Task: estimate the r2SCAN0 result for orthorhombic FeSi2.
Answer: net spin moment 0.0 Bohr magnetons per atom

Q: What does DFT (r2SCAN) give for TiBr2 [P-3m1]?
A: The computed minimum vertical gap between the valence and conduction bands is 1.02 eV.

Task: estimate the LAK result for C15 ErPt2.
Answer: volume 19 A^3/atom
In the lab, it shows a volume of 18.11 Å³/atom (diffraction).

Task: estimate the r2SCAN+rVV10 result for MnAl2O4 spinel [Fd-3m].
Answer: volume 10 A^3/atom

Q: What does r2SCAN+rVV10 give for RbPb2Cl5 [P2_1/c]?
A: The ΔE_f is -1.7 eV atom⁻¹.

Q: What does HSEsol give for delafossite CuAlO2 [R-3m]?
A: The electronic contribution to the dielectric constant is 4.64.
Experiment gives it an electronic permittivity of 5.1 (single crystal, in the basal plane, fit to refractive-index dispersion from interference fringes).

Q: What does r2SCANh give for iodargyrite (AgI)?
A: The lattice constant a is 4.659 Å and the c-axis lattice parameter is 7.601 Å.
In the lab, it shows a = 4.589, c = 7.509 Å (hexagonal).

Q: What does PBE0 give for chalcopyrite AgInSe2 [I-42d]?
A: The computed minimum vertical gap between the valence and conduction bands is 1.56 eV.
As measured, it has a band gap of 1.19 eV (optical transmission edge).

Q: What does revTPSS give for hcp Mg [P6_3/mmc]?
A: The volume is 23 A^3/atom.
When it is measured, the volume is 23.79 Å³/atom (diffraction).

Q: What does DFT (r2SCAN) give for Zn3P2S8 [P-4n2]?
A: The volume is 21 A^3/atom.
In experiments on it, the volume is 21.31 Å³/atom (diffraction).

Q: What does revPBE give for wurtzite AlN [P63mc]?
A: The volume is 11 A^3/atom.
As measured, AlN (P63mc) has a volume of 10.43 Å³/atom (diffraction).

Task: estimate the LC-ωPBE result for AgBiP2S6 [P-1] (on the r2SCAN+rVV10 structure).
Answer: computed minimum vertical gap between the valence and conduction bands 6.65 eV
In the lab, AgBiP2S6 (P-1) shows a band gap of 1.7 eV (powder, 295 K, diffuse reflectance).

Task: estimate the revPBE result for B1 PbS.
Answer: highest zone-center phonon frequency with LO-TO splitting 205 cm⁻¹ and long-wavelength LO phonon frequency ω_LO 205 cm⁻¹
In experiments on it, the zone-centre LO phonon is 212 cm⁻¹ (cubic).

Task: estimate the r2SCANh result for NaAsSe2 [Pbca].
Answer: ΔE_f -0.7 eV atom⁻¹

Q: What does hybrid DFT (HSE06) give for 1T-ZrSe2 [P-3m1] (on the r2SCAN+rVV10 structure)?
A: The computed energy band gap is 1.0 eV.
In the lab, ZrSe2 (P-3m1) shows an optical gap of 1.2 eV (nominal composition, actually Se-deficient, optical measurements).

Task: estimate the B3LYP result for chalcopyrite ZnSnAs2 [I-42d].
Answer: bulk elastic modulus 52 GPa

Q: What does B3LYP give for Sr(NO3)2 [Pa-3]?
A: The computed energy band gap is 6.1 eV.

Q: What does hybrid DFT (HSE06) give for EuGa2Se4 [Fddd]?
A: The computed energy band gap is 2.3 eV.

Q: What does an optimally tuned hybrid with spin-orbit coupling give for antimonselite (Sb2Se3) (on the r2SCAN+rVV10 structure)?
A: The computed energy band gap is 1.2 eV.
Measurements on it find a band gap of 1.2 eV (300 K).

Task: estimate the optB86b-vdW result for gamma′-Ni3Al.
Answer: net spin moment 0.2 Bohr magnetons per atom
In experiments on it, the saturation moment per atom is 0.0575 μB (L12).

Q: What does r2SCAN0 give for Ga4SnS7 [Pc]?
A: The computed minimum vertical gap between the valence and conduction bands is 4.44 eV.
When it is measured, the band gap is 3.1 eV.

Q: What does r2SCAN+D4 give for Fe2MnSi [Fm-3m]?
A: The volume is 11 A^3/atom.
As measured, Fe2MnSi (Fm-3m) has a volume of 10.92 Å³/atom (diffraction).

Q: What does MACE-MPA-0 (a learned potential that was trained on PBE), at its own relaxed structure and not DFT's give for α-Bi2O3 [P2_1/c]?
A: The ΔE_f is -1.2 eV atom⁻¹.
When it is measured, the formation enthalpy is -574 kJ/mol (monoclinic, 298 K).

Task: estimate the optB86b-vdW result for linnaeite (Co3S4).
Answer: ΔE_f -0.5 eV atom⁻¹
Measurements on it find a formation enthalpy of -347.5 kJ/mol (linnaeite, 298 K).